Computed values

| Formula | Space group | Case | Functional | Remark | Result | measured |
|---|---|---|---|---|---|---|
| Al₄W | Cm | biaxial ε∥ = -0.5%, (010) plane | PET-OMat-S (machine-learned potential) | - | cell volume per atom 16 Å³/atom | - |
| ordered HgSe₀.₈Te₀.₂ | I4̄m2 | - | PBEsol0 | - | calculated direct band gap 0.424 eV | - |
| Ta₆CN₂ | P312 | - | r2SCAN meta-GGA | - | electronic density of states near the Fermi level (within about 0.2 eV) 0.283 states/eV per atom | - |
| Nb₂TaK₃O₉ | P4mm | - | MACE-MPA-0 (machine-learned potential) | - | heat of formation -2.7 eV/atom | - |
| HfTiCN | P4/mmm | - | SevenNet-l3i5 (machine-learned potential) | - | heat of formation -1.3 eV/atom | - |
| AgCd | Pm-3m | - | r2SCAN meta-GGA | - | cell volume per atom 19 Å³/atom | volume 18.46 Å³/atom (diffraction) |
| MgSr₂B₂S₆ | C2/m | - | SevenNet-l3i5 (machine-learned potential) | - | min. optical phonon freq. at Γ (imag. as negative) 34.53 cm⁻¹ | - |
| Ti₂WHfSi₄ | Pm | biaxial ε∥ = +2%, (010) plane | SevenNet-l3i5 (machine-learned potential) | - | strain-induced change in total energy 6.861 meV/atom; average in-plane stress (tensile positive) 3.477 GPa | - |
| GaBN₂ | P3m1 | under biaxial strain of +1.6% in the (0001) plane, other dimensions fixed | MACE-MPA-0 (machine-learned potential) | - | strain-induced change in total energy 6.827 meV/atom; average in-plane stress (tensile positive) 7.638 GPa | - |
| Y₂SmO₄Cl | P4/mmm | at 3 GPa | GGA-PBE | - | cell volume per atom 17 Å³/atom | - |
| Mg2CdHg2Te5 | I-4m2 | -3% biaxial strain in the (110) plane | DFT-LDA | - | cell parameter a 4.587 angstrom; cell parameter along the c axis 30.83 angstrom; D_calc 6.159 g/cm3; average distance from each atom to its closest neighbor 2.757 angstrom; min. Hg–1NN distance 2.781 angstrom; maximum first-shell Hg–neighbour separation r_max 2.784 angstrom | - |
| BiNbLi₂O₆ | R3 | uniaxially strained by -1% along [0001] | LAK | - | reciprocal of the direction-averaged inverse hole effective mass 2.044 m_0 | - |
| TaBiO₄ | I4₁/amd | - | GGA-PBEsol | - | cell volume per atom 16 Å³/atom | TaBiO4 (Pnna): volume 13.72 Å³/atom (diffraction) |
| Zn₄Cd₂S₃Te₃ | Cm | biaxial ε∥ = +1%, (001) plane | r2SCAN+D3(BJ)-ATM | doubtful | reciprocal of the direction-averaged inverse hole effective mass 0.294 m_0 | - |
| ZnSc2SiO6 | I4/m | at 2 GPa | PET-MAD-S 1.6 (machine-learned potential) | - | cell volume per atom 10 Å³/atom | - |
| AuScGe | P4₂22 | - | PET-OMat-S (machine-learned potential) | - | energy relative to the F4̄3m ordering 368.6 meV/atom | - |
| W | - | - | GGA-PBE | - | electronic density of states near the Fermi level (within about 0.2 eV) 0.447 states/eV per atom; Fermi-surface average of vF 8.066 10⁵ m/s; shear modulus (VRH average) 152.1 GPa; E_Hill 391.6 GPa; elastic stiffness coefficient c11 523.4 GPa; elastic stiffness coefficient c12 199.9 GPa | shear modulus 160.2 GPa (295 K, Voigt-Reuss-Hill average of ultrasonic elastic constants), Young's modulus 407 GPa (bcc, 298 K), C11 523.3 GPa (single crystal, 298 K), C12 200 GPa (single crystal, 298 K) |
| Cd2AsBr | P3m1 | +1% biaxial strain in the (0001) plane | GGA-PBE | - | min. optical phonon freq. at Γ (imag. as negative) 27.51 cm⁻¹ | - |
| MgCl2 | - | sheet | r2SCAN meta-GGA | - | conduction band minimum below the vacuum level 1.6 eV | - |
| HfCl₄ | P2/c | - | HSE06 hybrid DFT | - | calculated direct band gap 5.271 eV | - |
| LuYSi₂O₇ | C2 | at 6 GPa | GGA-PBEsol | - | min. optical phonon freq. at Γ (imag. as negative) 97.12 cm⁻¹; relative permittivity εr (electronic contribution, averaged over directions) 3.328; zero-frequency electronic refractive index (directional average) 1.824 | - |
| LiSe₂O₂Cl | Imm2 | - | r2SCAN+D3(BJ) | - | electron band mass 1.60 m_0 | - |
| ordered Mg₀.₂₅Zn₀.₇₅O | Cm | ordered P3m1 structure | DFT-LDA | - | calculated electronic band gap 1.2 eV | Mg0.25Zn0.75O (alloy, P63mc): band gap 3.83 eV (film, optical absorption) |
| ordered Ta₀.₅Nb₀.₅HfGe₂ | Pmmm | biaxial ε∥ = -1.2%, (001) plane | GGA-PBEsol | - | calculated electronic band gap 0.0 eV | - |